First-principles data

crystal & symmetry & case & experiment & method & remark & result \\
\hline
HfMgF6 & P-31c & - & - & HSE06 & - & theoretical minimum direct energy gap 10.13 eV; median energy of optical transitions 15.97 eV \\
Na4SrTe2F2 & P4/mmm & at 4 GPa & - & HSE06@PBE & - & theoretical minimum direct energy gap 1.041 eV \\
Pb4SSeTe2 & Imma & [010], [001] shear strain component = +4.5% & - & PBEsol0 & - & theoretical minimum direct energy gap 1.250 eV \\
C9H11NO3 & P1 & 2 GPa & - & GW (G₀W₀@r²SCAN) & - & theoretical minimum direct energy gap 5.740 eV \\
Hg2Cd2Te3S & P1 & - & - & r²SCAN+D3(BJ) & - & theoretical minimum direct energy gap 0.294 eV \\
Ga5InP2As4 & Pm & +2.4% biaxial strain parallel to (001), zero out-of-plane strain & - & DSH & - & theoretical minimum direct energy gap 1.123 eV \\
Cd4Zn4Se7Te & P3m1 & - & - & r²SCAN0 & - & theoretical minimum direct energy gap 1.708 eV \\
HfPbO3 & P63/mmc & - & HfPbO3 (perovskite, Pbam): band gap 3.4 eV (optical measurement) & HSE06 & - & theoretical minimum direct energy gap 4.149 eV \\
Al2In3PSb4 & Cm & [010], [001] shear strain component = +4.5% & - & TASK & - & theoretical minimum direct energy gap 1.130 eV \\
ScGaAl2O6 & P-3m1 & +3% uniaxial strain along [0001] & - & PBE0 & - & theoretical minimum direct energy gap 5.881 eV \\
PtSrO3 & P63/mmc & - & - & HSE06 & - & theoretical minimum direct energy gap 3.854 eV \\
CdAu2GeS4 & Pmn21 & +1.6% biaxial strain parallel to (100), zero out-of-plane strain & - & WC & - & theoretical minimum direct energy gap 1.367 eV \\
Na4TeO5 & I4 & (110)-plane biaxial strain: +0.5% & - & HSE06 & - & theoretical minimum direct energy gap 3.791 eV; elastic strain energy 0.196 meV atom⁻¹; mean biaxial stress (tension positive) 0.476 GPa \\
BeSe2 & Pnnm & - & - & PBE0 & - & theoretical minimum direct energy gap 2.047 eV \\
C18H16O4S2 & P21/c & - & - & HSE06+D3 & - & theoretical minimum direct energy gap 3.546 eV \\
Bi2Si3S9 & P63/m & - & - & HSE06+D3 & - & theoretical minimum direct energy gap 2.848 eV \\
Ti2ScNaO6 & R3 & using the NaScPb2O6 cell parameters & - & TASK & - & theoretical minimum direct energy gap 4.273 eV \\
SnTlSbBr6 & P312 & using the TlGeSbBr6 cell parameters & - & HSE06 & - & theoretical minimum direct energy gap 2.538 eV \\
LiRb2NF6 & Fm-3m & - & - & DD-r²SCANH & - & theoretical minimum direct energy gap 6.248 eV \\
Cr3WP6Sb2 & Cm & - & - & HSE06 & doubtful & theoretical minimum direct energy gap 0.423 eV \\
TiAu3NaTe4 & P-43m & - & - & HSE06 & - & theoretical minimum direct energy gap 1.836 eV \\
NaLaTi2O6 & P4/mmm & at 7.5 GPa & - & AM05 & - & theoretical minimum direct energy gap 2.142 eV \\
XeC2O4F2 & C2/m & (100)-plane biaxial strain: -1.5% & - & HSE06+D3(BJ) & - & theoretical minimum direct energy gap 5.544 eV; mean biaxial stress (tension positive) -0.151 GPa \\
TiZrHfO6 & I4mm & - & - & r²SCAN+rVV10 & - & theoretical minimum direct energy gap 1.892 eV \\
CSe2 & Pbcn & - & - & DD-r²SCANH+SOC & - & theoretical minimum direct energy gap 4.257 eV \\
HfSe2 & R-3m & - & HfSe2 (1T, P-3m1): smallest direct gap 2.02 eV (reflectivity) & LDA & - & theoretical minimum direct energy gap 1.290 eV \\
La2GeBr2 & P-3m1 & [1-100], [11-20] shear strain component = +3.38% & - & HSE06+D3 & - & theoretical minimum direct energy gap 0.722 eV; hole effective mass (harmonic mean over directions) 0.776 m_e; elastic strain energy 2.916 meV atom⁻¹; shear stress 0.816 GPa \\
FeKO3 & R-3 & - & - & PBEsol & - & theoretical minimum direct energy gap 0.758 eV \\
Ga5P2AsSb2 & I-4m2 & (001)-plane biaxial strain: -2% & - & HSE06 & - & theoretical minimum direct energy gap 1.080 eV \\
ordered Mg0.5Zn0.5O & P3m1 & - & Mg0.5Zn0.5O (alloy, P63mc): band gap 4.5 eV (film) & HSE06@PBE & - & theoretical minimum direct energy gap 3.599 eV \\
ScSrBaSbO6 & R3 & using the BaSrScBiO6 cell parameters & - & GW (G₀W₀@r²SCAN) & - & theoretical minimum direct energy gap 5.501 eV \\
AgGaS2 & R-3m & +1.5% shear strain between [11-20] and [1-100] & unstrained AgGaS2 (I-42d): band gap 2.73 eV & HISS & - & theoretical minimum direct energy gap 2.780 eV \\